Simulation summary

At the PBE level, Ga3NAs2 in I-4m2 (remark: doubtful) shows a C44 of 55.51 GPa, a Poisson's ratio from the Hill-averaged bulk and shear moduli of 0.259, a calculated Vickers hardness (empirical relation) of 6.924 GPa, a longitudinal wave velocity of the polycrystalline aggregate of 5.113 km s⁻¹, a polycrystalline shear wave velocity of 2.918 km s⁻¹ and a Debye temperature from elastic constants of 360.7 K.

According to PET-OMat-S (machine-learned potential), Cr2Nb3N5 in P-6m2 has a C44 of 110.5 GPa, a Poisson's ratio from the Hill-averaged bulk and shear moduli of 0.251, a longitudinal wave velocity of the polycrystalline aggregate of 7.932 km s⁻¹, a polycrystalline shear wave velocity of 4.576 km s⁻¹ and a Debye temperature from elastic constants of 700.6 K.

According to PET-OMat-S (machine-learned potential), Ca2TiVO6 in P4/mmm has a C44 of 85.58 GPa, a Poisson's ratio from the Hill-averaged bulk and shear moduli of 0.342, a longitudinal wave velocity of the polycrystalline aggregate of 8.061 km s⁻¹, a polycrystalline shear wave velocity of 3.955 km s⁻¹ and a Debye temperature from elastic constants of 584.5 K.

As measured, Pd (Fm-3m) has a C44 of 71.7 GPa (single crystal), a Poisson's ratio of 0.39 (fcc), a longitudinal speed of sound of 4540 m/s, or 4.54 km/s (fcc, 293 K), a transverse speed of sound of 1900 m/s (fcc) and a Debye temperature of 271 K (calorimetric, limit T to 0 K). According to r2SCAN, fcc palladium has a C44 of 64.41 GPa, a Poisson's ratio from the Hill-averaged bulk and shear moduli of 0.396, a longitudinal wave velocity of the polycrystalline aggregate of 4.548 km s⁻¹, a polycrystalline shear wave velocity of 1.891 km s⁻¹ and a Debye temperature from elastic constants of 258.5 K.

According to PET-OMAD-S (machine-learned potential), ScTi6V in P-6m2 has a C44 of 40.05 GPa.

At the r2SCAN level, Ga3As2Sb in P3m1 shows a C44 of 36.75 GPa, a Poisson's ratio from the Hill-averaged bulk and shear moduli of 0.242, a calculated Vickers hardness (empirical relation) of 6.094 GPa, a longitudinal wave velocity of the polycrystalline aggregate of 4.702 km s⁻¹, a polycrystalline shear wave velocity of 2.743 km s⁻¹ and a Debye temperature from elastic constants of 310.6 K.

According to MACE-MPA-0 (machine-learned potential), TaSi7C8 in R3m has a C44 of 90.49 GPa, a Poisson's ratio from the Hill-averaged bulk and shear moduli of 0.257, a longitudinal wave velocity of the polycrystalline aggregate of 9.054 km s⁻¹, a polycrystalline shear wave velocity of 5.177 km s⁻¹ and a Debye temperature from elastic constants of 769.4 K.

At the PET-OMat-S (machine-learned potential) level, Al5GaN6 in P31m shows a C44 of 109.8 GPa, a Poisson's ratio from the Hill-averaged bulk and shear moduli of 0.234, a calculated Vickers hardness (empirical relation) of 18.38 GPa, a longitudinal wave velocity of the polycrystalline aggregate of 9.746 km s⁻¹, a polycrystalline shear wave velocity of 5.740 km s⁻¹ and a Debye temperature from elastic constants of 856.5 K.

According to MACE-MPA-0 (machine-learned potential), Ni4GeSi3 in R3 has a C44 of 47.75 GPa, a Poisson's ratio from the Hill-averaged bulk and shear moduli of 0.357, a longitudinal wave velocity of the polycrystalline aggregate of 5.962 km s⁻¹, a polycrystalline shear wave velocity of 2.813 km s⁻¹ and a Debye temperature from elastic constants of 415.7 K.

According to PET-OMat-S (machine-learned potential), Fe2Pt3Ni3 in P-4m2 has a C44 of 111.6 GPa, a Poisson's ratio from the Hill-averaged bulk and shear moduli of 0.113, a longitudinal wave velocity of the polycrystalline aggregate of 3.813 km s⁻¹, a polycrystalline shear wave velocity of 2.519 km s⁻¹ and a Debye temperature from elastic constants of 349.1 K.

As measured, RuAl (Pm-3m) has a Poisson's ratio of 0.28 (polycrystal, experimental column of Table 8). According to PBE, B2 RuAl in Pm-3m has a C44 of 125.9 GPa, a Poisson's ratio from the Hill-averaged bulk and shear moduli of 0.279, a longitudinal wave velocity of the polycrystalline aggregate of 6.654 km s⁻¹, a polycrystalline shear wave velocity of 3.687 km s⁻¹ and a Debye temperature from elastic constants of 513.0 K.

At the PET-OMAD-S (machine-learned potential) level, TiSiC2 in P6_3mc (fixed HfSiC2 cell) shows a C44 of 60.99 GPa.

At the PET-OMat-S (machine-learned potential) level, W2MoO9 in P-3m1 shows a C44 of 193.2 GPa.

According to PET-OMat-S (machine-learned potential), CaSrAl7Ge in P4mm has a C44 of 11.58 GPa.

According to PBE, L12 LaTl3 in Pm-3m has a C44 of 23.49 GPa, a Poisson's ratio from the Hill-averaged bulk and shear moduli of 0.307, a longitudinal wave velocity of the polycrystalline aggregate of 2.577 km s⁻¹, a polycrystalline shear wave velocity of 1.361 km s⁻¹ and a Debye temperature from elastic constants of 146.8 K.

At the RPBE level, Sc2O2S (scandium oxysulphide) in I4/mmm shows a C44 of -18.01 GPa.